Calculated properties

formula; space group; case; lab value; method; remark; result
MgGeN2; R-3m; -; -; DFT-PBE; -; formation energy from the elements 0.1 eV atom⁻¹
WSnO5; I4mm; same cell size and shape as TiWO5; -; DFT-PBEsol; -; theoretical Eg^dir 2.774 eV
Fe4Pr13Mg7; R3m; -; -; DFT-PBE; -; formation energy from the elements 0.0 eV atom⁻¹
2H-WTe2; -; -; -; DFT (LDA); -; theoretical Eg^dir 0.879 eV
TiZrVS6; -; nanosheet; -; HSE03; doubtful: this k-mesh is coarse for a metal; E_vac − EF 6.5 eV
TiO2(B); -; (001) in-plane biaxial strain of +2.4%, no out-of-plane cell relaxation; -; GFN1-xTB (tight binding); -; "strain-induced change in total energy 12.08 meV atom⁻¹; avg. in-plane stress (+ = tension) 7.103 GPa"
PbSi2Ge3; P3m1; -; -; DFT-r2SCAN; -; D(E) averaged from about 0.2 eV below to about 0.2 eV above EF 0.125 states/eV per atom
4H-SiC; P63mc; at 8 GPa; SiC (3C (zinc blende), F-43m) at ambient pressure: highest zone-centre phonon = 797.5 cm⁻¹ (292 K, FTIR reflectance); DFT-PBEsol; without LO-TO splitting; highest phonon wavenumber at q = 0 (without LO–TO splitting) 939 cm⁻¹
In2PAs; P3m1; -; -; GFN1-xTB (tight binding); -; bulk modulus B0 60 GPa
PtCoFe6; P4/mmm; -; -; EAM (force field); -; "stiffness matrix element C44 129.7 GPa; νH 0.321; speed of sound (longitudinal, polycrystalline) 5.515 km s⁻¹; polycrystalline transverse sound velocity 2.833 km s⁻¹; Debye temperature from elastic wave velocities 418.6 K"
Si2CGe; R3m; +1% biaxial strain in the (0001) plane; -; DFT-PBE; -; "cell length a 3.493 Å; unit cell dimension c 17.77 Å; density ρ 3.736 g/cm3; mean nearest-neighbour (NN) spacing 2.051 Å; minimum first-shell distance around C 1.915 Å; longest C–X distance (X = first-shell neighbor) 2.088 Å"
Ni2CoMn; Pmmm; uniaxial strain ∥ [010]: -0.75%; -; DFT-PBE; -; total magnetic moment per atom 1.5 Bohr magnetons per atom
NiAgAsCl; R3m; -; -; DFT-PBE; -; average volume per atom 19 Å³ per atom
ZrTiCa2O6; P4/mmm; at a pressure of 8 GPa; -; DFT-PBEsol; -; average volume per atom 12 Å³ per atom
WN; P63mc; (0001) plane strained biaxially by -2.4%; unstrained WN (P-6m2): volume = 10.23 Å³/atom (diffraction); SCAN; -; average volume per atom 11 Å³ per atom
TiSSe; P3m1; -; -; DFT-r2SCAN; -; "D(E) averaged from about 0.2 eV below to about 0.2 eV above EF 0.176 states/eV per atom; average vF 3.550 10⁵ m/s"
Sn2Cu5Ag; Pmm2; (001) plane strained biaxially by +1.6%; -; DFT-PBEsol; -; average volume per atom 15 Å³ per atom
Mo2WTa2; I4mm; (001) plane strained biaxially by -1.5%; -; DFT-PBE; -; "D(E) averaged from about 0.2 eV below to about 0.2 eV above EF 0.492 states/eV per atom; strain-induced change in total energy 10.87 meV atom⁻¹; avg. in-plane stress (+ = tension) -7.023 GPa"
Zn4Te2SSe; Amm2; at a pressure of 2 GPa; -; DFT-PBEsol; -; hole eff. mass (directional harmonic avg.) 0.213 m₀
AgSbS2; R3m; -; AgSbS2 (C2/c): volume = 23.17 Å³/atom (diffraction); DFT-r2SCAN; -; average volume per atom 24 Å³ per atom
Al2Ga3InN6; Cm; (001) in-plane biaxial strain of +1%, no out-of-plane cell relaxation; -; DFT-PBE; -; "mean nearest-neighbour (NN) spacing 1.957 Å; minimum first-shell distance around In 2.115 Å; longest In–X distance (X = first-shell neighbor) 2.167 Å"
Sn2ZnMgO6; R3; (0001) plane strained biaxially by +1.2%; -; MACE-MPA-0 (machine-learned potential); -; average volume per atom 12 Å³ per atom
CuAlSiSe4; I-4; -; -; DFT (LDA); -; electron effective mass 0.20 m₀
MgZn4O5; C2/m; -; -; DFT-PBEsol; -; bulk modulus B0 180 GPa